{"formula": "Zr3Sc3Rh4In6", "sg": "#38", "xc": "PBEsol", "volume [Å³/atom]": 19.4}
{"formula": "Ta2SnTe4", "sg": "#44", "xc": "PET-OMat-S (machine-learned potential)", "shear modulus (Hill average) [GPa]": 21.04, "Young's modulus (Hill average) [GPa]": 52.69, "Poisson's ratio (Hill average)": 0.252, "longitudinal speed of sound in a polycrystal [km/s]": 2.811, "transverse speed of sound in a polycrystal [km/s]": 1.617, "elastic Debye temperature [K]": 173.6}
{"formula": "LaZnIn", "sg": "P63mc", "xc": "PET-MAD-S 1.6 (machine-learned potential)", "volume [Å³/atom]": 25.6}
{"formula": "V2CrP6", "sg": "#191", "xc": "MACE-MPA-0 (machine-learned potential)", "remark": "doubtful: it relaxed to a cell whose proportions differ from the given one's by over 8%", "energy of formation [eV/atom]": 0.30}
{"formula": "Ag2ZnSiSSe3", "sg": "#8", "case": "+2.4% biaxial strain in the (001) plane", "xc": "PBEsol", "mean electron mass [m_e]": 0.10}
{"formula": "Hf2Pd2SiGe3", "sg": "Amm2", "xc": "HSE12s+SOC", "calculated band gap [eV]": 0.00}
{"formula": "W2Pt2AlCu", "sg": "#11", "case": "-3% biaxial strain in the (001) plane", "xc": "r²SCAN", "lattice constant a [Å]": 5.299, "lattice constant b [Å]": 2.664, "lattice constant c [Å]": 12.14, "density [g/cm³]": 16.44, "mean distance to the nearest neighbour [Å]": 2.620, "shortest distance from W to its first shell of neighbours [Å]": 2.649}
{"formula": "Au2AlFeO4", "sg": "#166", "xc": "r²SCAN", "volume [Å³/atom]": 11.7}
{"formula": "ZrCoNiCu", "sg": "#47", "xc": "HSEsol", "volume [Å³/atom]": 12.6}
{"formula": "ZrTa2Ti3Sn3", "sg": "Amm2", "xc": "PBEsol", "bulk modulus [GPa]": 142}
{"formula": "CsErCdTe3", "sg": "#63", "case": "+1.5% uniaxial strain along [001]", "xc": "PBEsol", "lattice constant a [Å]": 4.389, "lattice constant b [Å]": 16.89, "lattice constant c [Å]": 11.75, "density [g/cm³]": 6.063, "mean distance to the nearest neighbour [Å]": 3.011, "shortest distance from Cd to its first shell of neighbours [Å]": 2.782, "observed": "CsErCdTe3 (Cmcm): a = 4.463, b = 16.812, c = 11.706 Å (293 K, diffraction, on the paper's own axes); unstrained CsErCdTe3 (orthorhombic, Cmcm): density 6.016 g/cm³ (calculated from X-ray cell)"}
{"formula": "GeCu3O4", "sg": "#7", "case": "on the lattice of SnCu3O4", "xc": "optPBE-vdW", "net moment [μB/atom]": 0.11}
{"formula": "YPtAlGe", "sg": "#63", "case": "-1.5% biaxial strain in the (001) plane", "xc": "BEEF-vdW", "calculated band gap [eV]": 0.00}
{"formula": "SrVF6", "sg": "#225", "case": "on the lattice of SrMoF6", "xc": "r²SCAN", "net moment [μB/atom]": 0.12}
{"formula": "WMoGeSi3", "sg": "#99", "case": "+2.25% biaxial strain in the (001) plane", "xc": "LAK", "density of states within about 0.2 eV of the Fermi level [states/eV per atom]": 0.074}
{"formula": "PuSi2", "sg": "#65", "xc": "LDA", "largest spin moment on one atom [μB]": 4.682}
{"formula": "MgCrH6", "sg": "#148", "xc": "HSE06", "remark": "doubtful: it includes the strain energy of another functional's geometry", "energy of formation [eV/atom]": 0.28}
{"formula": "Sc3TeS2", "sg": "#164", "case": "-0.75% biaxial strain in the (0001) plane", "xc": "TM", "density of states within about 0.4 eV of the Fermi level [states/eV per atom]": 0.573}
{"formula": "Ba2Sr4TiO8", "sg": "#139", "xc": "MACE-MPA-0 (machine-learned potential)", "energy of formation [eV/atom]": -2.83}
{"formula": "Ga3Al5N7Sb", "sg": "#156", "xc": "PBEsol", "energy of formation [eV/atom]": -1.01}
{"formula": "infinite-layer LaNiO2", "xc": "HSE06", "density of states within about 0.2 eV of the Fermi level [states/eV per atom]": 0.061, "spin polarisation near the Fermi level [%]": 71.94}
{"formula": "Sr8Ir4Fe3Co", "sg": "#160", "xc": "r²SCAN", "density of states within about 0.4 eV of the Fermi level [states/eV per atom]": 0.639, "spin polarisation near the Fermi level [%]": -30.66, "largest spin moment on one atom [μB]": 2.747}
{"formula": "KBaTeF", "sg": "#129", "xc": "PET-MAD-S 1.6+D3(BJ) (machine-learned potential)", "remark": "without LO-TO splitting", "top optical phonon [cm-1]": 266}
{"formula": "TaSn3Se6Te2", "sg": "#187", "xc": "PET-OMat-S (machine-learned potential)", "remark": "doubtful: it includes the strain energy of another functional's geometry", "energy of formation [eV/atom]": -0.16}